Simulation summary

When PtSi (Pnma) is measured, a = 5.61, b = 3.6, c = 5.95 Å (powder, X-ray diffraction, on the paper's own axes). According to PBE+D3, orthorhombic PtSi (space group Pnma) has an a-axis length of 5.582 angstrom, a b lattice parameter of 3.591 angstrom and a c lattice constant of 5.932 angstrom.
According to HSEsol, Ba$_{2}$V$_{4}$Te$_{3}$O$_{18}$ (space group C2/c) has an a-axis length of 19.693 angstrom, a b lattice parameter of 5.616 angstrom, a c lattice constant of 14.689 angstrom and an angle between the a and c axes of 99.13 deg.
Experimentally, Hf3N4 (I-43d) has a = 6.701 Å (powder X-ray diffraction). According to HSEsol, cubic Hf$_{3}$N$_{4}$ (space group I$\bar{4}$3d) has an a-axis length of 6.641 angstrom.
Experiment gives FeCl2 (R-3m) a = 3.593, c = 17.58 Å (lawrencite, rhombohedral). According to LDA, lawrencite (FeCl$_{2}$) has an a-axis length of 3.367 angstrom and a c lattice constant of 17.176 angstrom.
In experiments on Fe2B2O5 (P-1), a = 3.231, b = 6.157, c = 9.355 Å (single crystal, single-crystal diffraction, on the paper's own axes). According to revPBE+D3, Fe2B2O5 (space group P-1) (remark: D3 may have made this false) has an a-axis length of 3.142 angstrom, a b lattice parameter of 6.479 angstrom, a c lattice constant of 8.910 angstrom, a unit-cell parameter α of 102.63 deg, an angle between the a and c axes of 87.67 deg and a lattice angle γ of 95.08 deg.
Measurements on YCu2 (Imma) find a = 4.308, b = 6.891, c = 7.303 Å (diffraction, on the paper's own axes). According to vdW-DF-cx, YCu$_{2}$ (space group Imma) has an a-axis length of 4.251 angstrom, a b lattice parameter of 6.739 angstrom and a c lattice constant of 7.256 angstrom.
Experiment gives YFe2 (Fd-3m) a = 7.357 Å (Laves phase, X-ray powder diffraction). According to HSEsol, C15 YFe$_{2}$ (space group Fd$\bar{3}$m) has an a-axis length of 7.418 angstrom.
Measurements on LaCuOSe (P4/nmm) find a = 4.066, c = 8.812 Å. At the AM05 level, LaCuOSe (space group P4/nmm) shows an a-axis length of 4.018 angstrom and a c lattice constant of 8.661 angstrom.
Measurements on La3Te4 (I-43d) find a = 9.634 Å (Th3P4 type). At the r²SCANh level, La3Te4 (space group I-43d) shows an a-axis length of 9.701 angstrom.
In experiments on BaC2 (I4/mmm), a = 4.39, c = 7.04 Å (tetragonal CaC2 type). According to HSEsol, tetragonal BaC$_{2}$ has an a-axis length of 4.322 angstrom and a c lattice constant of 7.167 angstrom.
Measurements on HgSO4 (Pmn21) find a = 6.572, b = 4.778, c = 4.812 Å (diffraction, on the paper's own axes). According to LDA, HgSO$_{4}$ (space group Pmn2$_{1}$) has an a-axis length of 6.525 angstrom, a b lattice parameter of 4.704 angstrom and a c lattice constant of 4.760 angstrom.
As measured, Fe2SiO4 (Pnma) has a = 10.46, b = 6.082, c = 4.815 Å (153 K, diffraction, on the paper's own axes). According to BEEF-vdW, Fe$_{2}$SiO$_{4}$ (space group Pnma) has an a-axis length of 10.623 angstrom, a b lattice parameter of 6.059 angstrom and a c lattice constant of 4.911 angstrom.
When Cu2ZnSnS4 (I-4) is measured, a = 5.455, c = 10.88 Å. At the BLYP level, Cu2ZnSnS4 (space group I-4) shows an a-axis length of 5.591 angstrom and a c lattice constant of 11.168 angstrom.
In the lab, SrFe12O19 (P63/mmc) shows a = 5.884, c = 23.063 Å (M-type hexagonal). According to PBE0, SrFe12O19 (space group P63/mmc) has an a-axis length of 5.879 angstrom and a c lattice constant of 23.023 angstrom.
Measurements on MnPtSn (F-43m) find a = 6.25 Å (cubic half-Heusler, 300 K, powder XRD). According to LDA, C1b MnPtSn has an a-axis length of 6.045 angstrom.
Measurements on CsGeI3 (R3m) find a = 8.358, c = 10.61 Å (293 K, diffraction). According to MS2, CsGeI3 (space group R3m) has an a-axis length of 8.373 angstrom and a c lattice constant of 10.517 angstrom.
In experiments on LaBr3 (P63/m), a = 7.97, c = 4.51 Å (Y(OH)3 type). At the RPBE level, hexagonal LaBr$_{3}$ (space group P6$_{3}$/m) (remark: it relaxed far from the starting structure) shows an a-axis length of 11.997 angstrom and a c lattice constant of 4.077 angstrom.
As measured, GdPd (Cmcm) has a = 3.736, b = 10.55, c = 4.548 Å (diffraction, on the paper's own axes). According to AM05, GdPd (space group Cmcm) has an a-axis length of 3.715 angstrom, a b lattice parameter of 10.535 angstrom and a c lattice constant of 4.515 angstrom.
When BaTm2CuO5 (Pnma) is measured, a = 12.095, b = 5.6, c = 7.06 Å (diffraction, on the paper's own axes). At the r²SCAN+rVV10 level, BaTm$_{2}$CuO$_{5}$ (space group Pnma) shows an a-axis length of 11.968 angstrom, a b lattice parameter of 5.576 angstrom and a c lattice constant of 7.003 angstrom.
In the lab, CeFe4P12 (Im-3) shows a = 7.792 Å (filled skutterudite, X-ray diffraction). At the BEEF-vdW level, filled skutterudite CeFe4P12 (space group Im-3) shows an a-axis length of 7.799 angstrom.
Experimentally, CuGaO2 (R-3m) has a = 2.97, c = 17.17 Å (3-layer polytype, powder). According to BLYP, delafossite CuGaO$_{2}$ has an a-axis length of 3.061 angstrom and a c lattice constant of 17.428 angstrom.
Experimentally, Tl2SeO4 (Pnma) has a = 7.927, b = 6.086, c = 10.934 Å (291 K, diffraction, on the paper's own axes). According to optB88-vdW, Tl2SeO4 (space group Pnma) has an a-axis length of 7.967 angstrom, a b lattice parameter of 6.062 angstrom and a c lattice constant of 10.962 angstrom.
In experiments on Bi3(TeO6)(BO3) (P63), a = 8.751, c = 5.898 Å (293 K, diffraction). At the rVV10 level, Bi3(TeO6)(BO3) (space group P63) shows an a-axis length of 8.945 angstrom and a c lattice constant of 5.831 angstrom.
In the lab, Ni4B3 (Pnma) shows a = 11.954, b = 2.982, c = 6.568 Å (diffraction, on the paper's own axes). At the rVV10 level, o-Ni$_{4}$B$_{3}$ shows an a-axis length of 12.025 angstrom, a b lattice parameter of 3.005 angstrom and a c lattice constant of 6.616 angstrom.